First-principles data

At the rev-vdW-DF2 level, wurtzite cadmium(II) telluride (under 4.5 GPa pressure) shows a volume of 32.9 A^3/atom. Measurements on CdTe (F-43m) at ambient pressure find a volume of 34.01 Å³/atom (diffraction).
At the optB86b-vdW level, zinc-blende AlP [F-43m] shows a volume of 20.7 A^3/atom.
At the GGA-PBE level, iridium(IV) oxide (IrO2) [P4_2/mnm, #136] shows a volume of 10.8 A^3/atom. Measurements on IrO2 (P42/mnm) find a volume of 10.68 Å³/atom (diffraction).
At the GGA-PBEsol level, Hf2NbC2N [I4mm, #107] shows a volume of 11.5 A^3/atom.
According to rigid-ion Morse (force field), zinc monoxide (ZnO) [F-43m, #216] has a volume of 11.7 A^3/atom. Experiment gives ZnO (P63mc) a volume of 11.80 Å³/atom (diffraction).
According to EAM (force field), NiCu3 [P-6m2, #187] has a volume of 11.8 A^3/atom.
According to LDA, NaI [Fm-3m] has a volume of 30.8 A^3/atom. Experiment gives it a volume of 33.90 Å³/atom (diffraction).
According to GGA-PBEsol, Heusler NbRu2Al has a volume of 14.4 A^3/atom. Experiment gives it a volume of 14.43 Å³/atom (diffraction).
At the LAK level, potassium fluoride (KF) [Fm-3m, #225] shows a volume of 18.4 A^3/atom. As measured, it has a volume of 19.11 Å³/atom (diffraction).
According to PET-MAD-S 1.6+D3(BJ) (machine-learned potential), ScAlN2 [P-4m2, #115] (-0.8% (001) biaxial strain) has a volume of 12.2 A^3/atom.
According to GGA-PBE, rhombohedral elemental antimony [R-3m, #166] (under 0.5 GPa pressure) has a volume of 31.3 A^3/atom. Experimentally, Sb (R-3m) at ambient pressure has a volume of 29.96 Å³/atom (4 K, diffraction).
According to r²SCAN, molybdenum (Mo) [Im-3m, #229] has a volume of 15.6 A^3/atom. In the lab, it shows a volume of 15.59 Å³/atom (diffraction).
According to LDA, rock salt lithium bromide has a volume of 18.7 A^3/atom. As measured, it has a volume of 20.81 Å³/atom (diffraction).
At the GGA-PBEsol level, K [Im-3m] (-1% uniaxial strain along [110]) shows a volume of 71.6 A^3/atom. In the lab, unstrained K (Im-3m) shows a volume of 71.77 Å³/atom (66 K, diffraction).
According to SevenNet-l3i5 (machine-learned potential), TaMoCAs [P3m1] has a volume of 13.8 A^3/atom.
At the PET-OMAD-S (machine-learned potential) level, CaMg2Sb2 [C2/m, #12] shows a volume of 27.7 A^3/atom. In the lab, CaMg2Sb2 (P-3m1) shows a volume of 28.51 Å³/atom (diffraction).
According to rev-vdW-DF2, TaW2 [I4/mmm, #139] has a volume of 16.5 A^3/atom.
According to GGA-PBEsol, NaTl-type lithium aluminide (+1% (001) biaxial strain) has a volume of 15.9 A^3/atom.
At the GGA-PBE level, RuRhAl2 [P4/mmm, #123] shows a volume of 13.6 A^3/atom.
According to GGA-PBE, InBN2 [P-4m2] has a volume of 10.1 A^3/atom.
At the GGA-PBEsol level, germanium carbide (GeC) [R-3m, #166] (-1.2% (0001) biaxial strain) shows a volume of 12.0 A^3/atom.
According to WC, α-Zr2N2S (under 8 GPa pressure) has a volume of 13.7 A^3/atom. In experiments on Zr2N2S (P-3m1) at ambient pressure, the volume is 14.43 Å³/atom (diffraction).
At the GGA-PBEsol level, cubic zinc telluride shows a volume of 27.9 A^3/atom. When it is measured, the volume is 28.22 Å³/atom (diffraction).
At the r2SCAN+D3(BJ) level, zinc-blende HgSe [F-43m] shows a volume of 29.3 A^3/atom. Experimentally, it has a volume of 27.98 Å³/atom (diffraction).
According to GGA-PBEsol, AlBN2 [R3m, #160] has a volume of 8.2 A^3/atom.
At the LDA level, rock salt caesium chloride shows a volume of 38.0 A^3/atom. Measurements on it find a volume of 43.24 Å³/atom (diffraction).
According to GGA-PBE, B11 ZrAg has a volume of 20.3 A^3/atom. In the lab, it shows a volume of 19.85 Å³/atom (diffraction).
At the PET-OMat-S (machine-learned potential) level, InAlP2 [P-4m2, #115] (+1.6% [110] uniaxial strain) shows a volume of 23.6 A^3/atom.
At the r²SCAN level, B1 hafnium(IV) carbide shows a volume of 12.5 A^3/atom.
At the GGA-PBE level, CsCl-type ScRu (-0.5% (001) biaxial strain) shows a volume of 16.5 A^3/atom. Experimentally, unstrained ScRu (Pm-3m) has a volume of 16.43 Å³/atom (diffraction).
According to GGA-PBE, Mo3Ag [Pm-3m, #221] has a volume of 15.9 A^3/atom.
According to GGA-PBEsol, sulvanite-type Cu3NbTe4 has a volume of 25.2 A^3/atom.